TiSnSe4 (P-3m1); DFT-LDA (remark: without LO-TO splitting); top zone-centre optical mode: 277 cm-1
GaAl2B3P6 (P3m1); GGA-PBEsol; mean atomic volume: 15.7 Å³/atom
cubic Na3SbSe4 (I-43m), +2% biaxial strain in the (001) plane; GGA-PBEsol; density ρ: 4.040 g/cm³; average distance from each atom to its closest neighbor: 2.715 Å; minimum distance from Sb to its nearest neighbors: 2.503 Å; longest Sb bond length in the first coordination shell: 2.503 Å; out-of-plane strain ε⊥ for the (001) orientation: -1.494 %
WZrNa2S4 (#187), biaxially strained by +1.5% in the (11-20) plane, cell otherwise fixed; GGA-PBE; DOS near EF (about ±0.2 eV): 0.700 states/eV per atom; strain energy per atom: 2.931 meV per atom; average in-plane stress (σxx + σyy)/2 (tensile > 0): 1.914 GPa
IrNbGe (#62), (001) in-plane biaxial strain of +0.75%; GGA-PBE; cell parameter a: 6.550 Å; unit-cell parameter b: 3.952 Å; length of lattice vector c: 7.416 Å; density ρ: 12.38 g/cm³; average distance from each atom to its closest neighbor: 2.550 Å; minimum distance from Ge to its nearest neighbors: 2.469 Å [measured: IrNbGe (Pnma): a = 6.455, b = 3.892, c = 7.411 Å (diffraction, on the paper's own axes)]
Sn2LaKO6 (#123), biaxially strained by +1.5% in the (110) plane, cell otherwise fixed; DFT-LDA; average distance from each atom to its closest neighbor: 2.186 Å; minimum distance from K to its nearest neighbors: 2.834 Å; longest K bond length in the first coordination shell: 3.092 Å
Sn3Cu (#12); r²SCAN; DOS near EF (about ±0.2 eV): 0.403 states/eV per atom
ScCuO2 (#187); r²SCAN (remark: doubtful: it includes the strain energy of another functional's geometry); heat of formation: -2.21 eV per atom
Fe6GaBi (P-6m2); GGA-PBE; density ρ: 9.220 g/cm³; average distance from each atom to its closest neighbor: 2.549 Å; cell parameter a: 5.452 Å; length of lattice vector c: 4.295 Å; avg. NN distance at the Fe site (12 neighbors): 2.683 Å
TaWMoSi6 (Cm), +1.5% shear strain between [100] and [010]; GGA-PBE; theoretical electronic band gap: 0.00 eV
ZrHfGe2O8 (#21); r²SCAN; theoretical direct gap Eg,dir: 3.678 eV
Ta2Se8I (#97), (001) in-plane biaxial strain of -0.8%; GGA-PBE; cell parameter a: 9.690 Å; length of lattice vector c: 12.98 Å; density ρ: 6.104 g/cm³; average distance from each atom to its closest neighbor: 2.542 Å; minimum distance from I to its nearest neighbors: 3.281 Å; longest I bond length in the first coordination shell: 3.281 Å [measured: unstrained Ta2Se8I (tetragonal, I422): a = 9.531, c = 12.824 Å (X-ray diffraction)]
Mo2W3Si10 (#12), uniaxial [001] strain of -0.5%; PET-OMAD-S (machine-learned potential); mean atomic volume: 13.3 Å³/atom
trigonal Sb4GeTe7; r2SCAN+rVV10; theoretical direct gap Eg,dir: 0.373 eV
Ge2S3Se, nanosheet; revTPSS (remark: doubtful); IP: 5.95 eV
Cd10SSe9 (Cm), +3% shear strain between [010] and [100]; GGA-PBEsol; harmonic mean of the directional hole effective masses: 0.150 m_e; strain energy per atom: 1.423 meV per atom; σ_shear: 0.548 GPa
WMoTe4 (P-6m2), +4.5% biaxial strain in the (0001) plane; rev-vdW-DF2; out-of-plane strain ε⊥ for the (0001) orientation: -2.207 %
FeSi-type RuSi (P213); DFT-LDA; mean atomic volume: 12.7 Å³/atom
Cu4AgAs3S4 (#6), (001) in-plane biaxial strain of -0.75%; GGA-PBE; mean atomic volume: 20.1 Å³/atom
B2AsSb (#160), uniaxial [0001] strain of -2%; GGA-PBEsol; cell parameter a: 3.547 Å; length of lattice vector c: 17.01 Å; density ρ: 5.868 g/cm³; average distance from each atom to its closest neighbor: 2.099 Å; minimum distance from Sb to its nearest neighbors: 2.190 Å; longest Sb bond length in the first coordination shell: 2.232 Å
CaSnZnO3 (P4mm); rev-vdW-DF2; mean atomic volume: 15.6 Å³/atom
Rb3Y2P3 (R-3m); WC (remark: doubtful: it includes the strain energy of another functional's geometry); heat of formation: -0.45 eV per atom
BTaO4 (I41/amd); GGA-PBE; theoretical electronic band gap: 3.60 eV
GaTe, nanosheet; GGA-PBEsol; theoretical direct gap Eg,dir: 1.986 eV